Calculated properties

Cu2ZnSiTe2Se2 (space group P1) was studied in r²SCAN+rVV10, where its average volume per atom equals 23 Å³/atom.

Within r²SCAN+rVV10, TmCoI (space group P-3m1) is found to have an average volume per atom of 26 Å³/atom.

Sc4SbTe3 (space group P63/mmc) was studied in r2SCAN, where its average volume per atom equals 26 Å³/atom.

FeMo3S4 (space group P-1) was studied in r2SCAN, where its average volume per atom equals 17 Å³/atom. Experimentally, it has a volume of 16.79 Å³/atom (diffraction).

Within r²SCAN+rVV10, ScSbTe3 (space group R3m) is found to have an average volume per atom of 31 Å³/atom.

MgZn2P2 (space group P-4m2) was studied in r2SCAN, where its average volume per atom equals 19 Å³/atom.

Zn4SeS3 (space group R3m) was studied in r2SCAN, where its average volume per atom equals 20 Å³/atom.

Within r²SCAN+rVV10, rubidium tetrathiotungstate (Rb2WS4) (space group Pnma) is found to have an average volume per atom of 30 Å³/atom. As measured, it has a volume of 29.87 Å³/atom (diffraction).

Fe9Ge (space group C2/m) was studied in r2SCAN, where its average volume per atom equals 12 Å³/atom.

Within r2SCAN, La2Ni3Sb4 (space group P-4m2) is found to have an average volume per atom of 22 Å³/atom.

BaZn(CO3)2 (space group R-3) was studied in r²SCAN+rVV10, where its average volume per atom equals 12 Å³/atom.

Ti2VO4 (space group Fdd2) was studied in HSEsol, where its average volume per atom equals 10 Å³/atom.

Within r2SCAN, calcium selenate (CaSeO4) (space group Pnma) is found to have an average volume per atom of 15 Å³/atom.

Within r2SCAN, Hf2CoCuGe2 (space group P3m1) is found to have an average volume per atom of 16 Å³/atom.

Within PBEsol, NaPt6Ge4 (space group P-6m2) is found to have an average volume per atom of 16 Å³/atom.

Ta6Co16Si7 G phase was studied in r2SCAN, where its average volume per atom equals 12 Å³/atom.

Within r2SCAN, MnVTe3 (space group P21/m) is found to have an average volume per atom of 26 Å³/atom.

Within r2SCAN, LaPdCuGa2 (space group P4/nmm) is found to have an average volume per atom of 19 Å³/atom.

Within r²SCAN+U, Zn3MnFe8O16 (space group P-4m2) is found to have an average volume per atom of 11 Å³/atom.

Sc3IrC4 (space group C2/m) was studied in r2SCAN, where its average volume per atom equals 12 Å³/atom. Experiment gives it a volume of 11.57 Å³/atom (diffraction).

Pa3Ge (space group Pm-3m) was studied in r2SCAN, where its average volume per atom equals 22 Å³/atom.

Within r2SCAN, SmAgF4 (space group I41/amd) is found to have an average volume per atom of 15 Å³/atom.

LaZnAl (space group C2/m) was studied in r2SCAN, where its average volume per atom equals 23 Å³/atom.

Within r2SCAN, Hg2BeTe3 (space group Cmc21) is found to have an average volume per atom of 30 Å³/atom.

VFeCoSi (space group F-43m) was studied in r2SCAN, where its average volume per atom equals 11 Å³/atom.

Mn5O8 (space group C2/m) was studied in r²SCANh, where its average volume per atom equals 10 Å³/atom. In experiments on Mn5O8 (C2/m), the volume is 10.42 Å³/atom (diffraction).

ZrNbSe4 (space group P2/m) was studied in r²SCAN+rVV10, where its average volume per atom equals 24 Å³/atom.

Within r²SCAN+rVV10, alpha-Hg3S2Cl2 (space group I213) is found to have an average volume per atom of 26 Å³/atom. Experiment gives it a volume of 25.60 Å³/atom (diffraction).

dititanium nitride (Ti2N) (space group P4/nmm) was studied in r2SCAN, where its average volume per atom equals 12 Å³/atom. In the lab, Ti2N (I41/amd) shows a volume of 12.58 Å³/atom (diffraction).

Within r²SCAN+rVV10, α-boron (space group R-3m) is found to have an average volume per atom of 7 Å³/atom. Experimentally, it has a volume of 7.32 Å³/atom (diffraction).

Within r²SCAN+U, PrYO3 (space group Pnma) is found to have an average volume per atom of 15 Å³/atom.

Within r2SCAN, K2LiFeO3 (space group Cmme) is found to have an average volume per atom of 15 Å³/atom.